When Ni2NbO5 in P1 is calculated with r2SCAN+U, the mean atomic volume is 10.3 A^3/atom. We ran r²SCAN on Co3Ge in Fm-3m and found that its D_calc is 9.18 g/cm³, its decomposition energy (negative if stable) is 34 meV per atom, its E_coh is 4.53 eV per atom and its DOS(EF) is 0.74 per eV per atom. We ran r²SCAN on Co7Pd in Fm-3m and found that its magnetic moment per atom is 1.71 μ_B/atom. When SrRhO3 in Pnma is calculated with GGA-PBEsol, the shear modulus μ is 37 GPa and the elastic modulus is 97 GPa. When Ba2MgIrO6 in Fm-3m is calculated with r²SCAN, the formation enthalpy is -2.31 eV per atom. We ran r2SCAN+rVV10 on Ta2VBi in P42/mmc and found that its formation enthalpy is 0.20 eV per atom. We ran r2SCAN+rVV10 on the (11-2) facet of NH4Cu2F5·NH3 in Cc (remark: perhaps lowered by a distortion) and found that its specific surface energy is 0.43 J/m^2. We ran r2SCAN+U on Mn2V3O8 in P63 and found that its magnetic moment per atom is 1.00 μ_B/atom. Measurements on Cu2O (Pn-3m) find a volume of 12.97 Å³/atom (diffraction). When red copper oxide (Cu2O) in Pn-3m is calculated with r2SCAN+U+rVV10, the mean atomic volume is 12.8 A^3/atom. We ran r2SCAN+rVV10 on the (301) facet of NaZnBi in Pnma and found that its work function φ is 3.16 eV. We ran Boltzmann equation in PET-MAD, on a structure that the potential relaxed and DFT didn't on AgBS2 in I-42d (temperature: 300) and found that its average lattice thermal conductivity at 300 K from the Boltzmann transport equation with a machine-learned potential is 2.14 W m⁻¹ K⁻¹, its lattice thermal conductivity (LTC) along the highest-LTC direction, MLFF-based BTE, 300 K is 2.26 W m⁻¹ K⁻¹, its lattice contribution to the thermal conductivity at 300 K, minimized over direction (Boltzmann equation, ML interatomic potential) is 1.89 W m⁻¹ K⁻¹, its MLIP-based Boltzmann-transport lattice thermal conductivity anisotropy (highest/lowest direction) at 300 K is 1.20, its isotopically pure mean κL at 300 K (MLIP, BTE) is 2.19 W m⁻¹ K⁻¹ and its mean relative phonon linewidth at 300 K (BTE, machine-learning potential) is 3.27 %. We ran r²SCAN on Hf7Si in Im-3m and found that its calculated band-gap energy is 0.00 eV. When Mg4Ru2O9 in P-3c1 is calculated with r²SCAN, the mean atomic volume is 10.4 A^3/atom. We ran r2SCAN+rVV10 on the (11-20) facet of Al4Ge3SiSe4 in P3m1 and found that its specific surface energy is 0.95 J/m^2. We ran r2SCAN+U on Fe2MoO6 in Pbcn and found that its formation enthalpy is -1.70 eV per atom. We ran r²SCAN on In3SnGeSbAs2 in R3m and found that its mean atomic volume is 30.2 A^3/atom. We ran r2SCAN+rVV10 on SnMoO5 in C2/c and found that its formation enthalpy is -1.90 eV per atom. We ran r2SCAN+rVV10 on CrRuO5 in P-1 and found that its D_calc is 4.69 g/cm³, its decomposition energy (negative if stable) is 60 meV per atom, its E_coh is 4.97 eV per atom and its DOS(EF) is 0.13 per eV per atom. We ran r2SCAN+DMFT at 600 K with a fixed double counting, paramagnetic on Co3Ni4 in Immm and found that its band gap of the paramagnetic state from DMFT is 0.0 eV, its maximum root-mean-square z component of the instantaneous local moment in DMFT is 1.61 Bohr magnetons and its DMFT long-time local moment along one axis in the paramagnetic state, maximum over sites is 0.88 Bohr magnetons. When GeSbSe4 in R-3m is calculated with r2SCAN+rVV10, the formation enthalpy is -0.13 eV per atom. We ran r²SCAN on the (213) surface of Cs2PbZnO4 in I-4 (remark: may be polar) and found that its specific surface energy is 0.59 J/m^2. We ran r2SCAN+U on the (10-11) facet of gallium iron oxide (FeGaO3) in P63/mmc and found that its specific surface energy is 1.18 J/m^2. We ran r2SCAN+rVV10 on Ru2SiO7 in P21 and found that its formation enthalpy is -1.64 eV per atom. We ran r2SCAN+U on LiFeO2 in Pmmn and found that its magnetic moment per atom is 0.00 μ_B/atom. We ran HSE06 with spin-orbit coupling on Pb2PoS in R-3m and found that its HSE06 band gap reduction due to spin-orbit coupling is 0.68 eV and its non-SOC HSE06 bandgap is 0.68 eV. We ran r2SCAN+rVV10 on Al2HfS5 in C2/m and found that its mean atomic volume is 20.5 A^3/atom. When Sc2GeS5 in Cmmm is calculated with r2SCAN+rVV10, the mean atomic volume is 21.7 A^3/atom. When SnS6 in P-1 is calculated with r2SCAN+rVV10, the B0 is 15 GPa. We ran HSEsol on TlAgF4 in R-3m and found that its calculated smallest direct band-gap energy Eg,dir is 1.66 eV, its calculated E_gap with SO coupling is 1.53 eV, its D_calc is 7.63 g/cm³ and its decomposition energy (negative if stable) is -2 meV per atom. When Ru3Se5F2 in P21 is calculated with r2SCAN+rVV10, the D_calc is 6.99 g/cm³, the decomposition energy (negative if stable) is 54 meV per atom and the E_coh is 4.38 eV per atom. We ran r2SCAN+rVV10 on Pb4S3F2 in R-3m and found that its formation enthalpy is -1.18 eV per atom. When CoGe7 in P-43m is calculated with r²SCAN, the formation enthalpy is 0.21 eV per atom.